Eu2GeB2O8 (Pbcn) | r2SCAN | volume 10.9 Å3/atom; vs experiment: volume = 10.80 Å³/atom (293 K, diffraction)
Th5Sn4 (P63/mcm) | r2SCAN | calculated band gap Eg 0.00 eV
Ho₈Rh₅C₁₂ (C2/m) | r2SCAN | E_form -0.54 eV per atom
UO2Br2·3H2O (P21/c) | r2SCAN+rVV10 | energy separation to the next conduction band 0.00 eV | effective mass of holes 42 mₑ | hole DOS mass mdh 20 mₑ | effective density of states at the valence band edge at 300 K 2.3e+21 per cm³ | splitting of the top two valence bands 0.00 eV
TaW₆Mo (P4/mmm) | r2SCAN | Ta-5d N(EF) per eV per Ta atom 0.26 | W-5d N(EF) per eV per W atom 0.28 | Mo-4d N(EF) per eV per Mo atom 0.29
RbAgHgCl₅ (C2/c) | r2SCAN+rVV10 | calculated Eg^SOC 0.00 eV
Cs2KCdF5 (Immm) | r2SCAN shifted to the HSE06 gap | photon energy at which the direct absorption coefficient reaches 1 μm⁻¹ 7.10 eV | calculated energy difference ΔE (absorption onset minus band gap) 1.00 eV | photon energy at which the direct absorption coefficient reaches 10 μm⁻¹ 7.71 eV | direct optical absorption coefficient α at λ = 589 nm 0.00 per μm | ideal solar conversion efficiency of a 0.5 micron thick PV cell without phonon-assisted absorption 0.0 %
Zr₃Pd₄As₄ (Pm) | r2SCAN | N(EF) 0.11 per eV per atom
Sr₂PtRuO₆ (C2/m) | r2SCAN | Drude plasma energy ħΩ_p 1.60 eV | √⟨v_F²⟩ 2.79 ×10⁵ m/s | bulk resistivity × electron mean free path 59.5 ×10⁻¹⁶ Ω m² | minimum plasma frequency 0.91 eV | ħω_p (max) 1.94 eV | resistivity × MFP along the best axis 43.9 ×10⁻¹⁶ Ω m²
BiB₄O₆(OH)₃ (P-1) | HSE06 | calculated band gap Eg 5.77 eV
Zr₄TiZn (P4/mmm) | r2SCAN | d ln M/d ln V 0.97 | bulk modulus 96.7 GPa
BaCa₂Ag₃ (P4/mmm) | r2SCAN | volume 27.6 Å3/atom
C12H8CuN8NiO4 (C2/c) | r2SCAN+rVV10 | mean atoms-in-molecules (AIM) basin volume for Cu 10.1 Å³ | mean atoms-in-molecules (AIM) basin volume for Ni 8.9 Å³ | mean atoms-in-molecules (AIM) basin volume for C 9.5 Å³ | mean atoms-in-molecules (AIM) basin volume for O 14.1 Å³ | mean atoms-in-molecules (AIM) basin volume for N 13.7 Å³ | mean atoms-in-molecules (AIM) basin volume for H 5.8 Å³
Ba₂Zn₃Ga₄Ge (P-4m2) | r2SCAN | hyperbolic bandwidth 0.00 eV | avg. Im ε_inter for λ from 800 to 2500 nm 36
BaLa₅Te₈ (I-4) | r2SCAN+rVV10 | E_form -1.91 eV per atom
Au₈In (I4/mmm) | r2SCAN | N(EF) 0.28 per eV per atom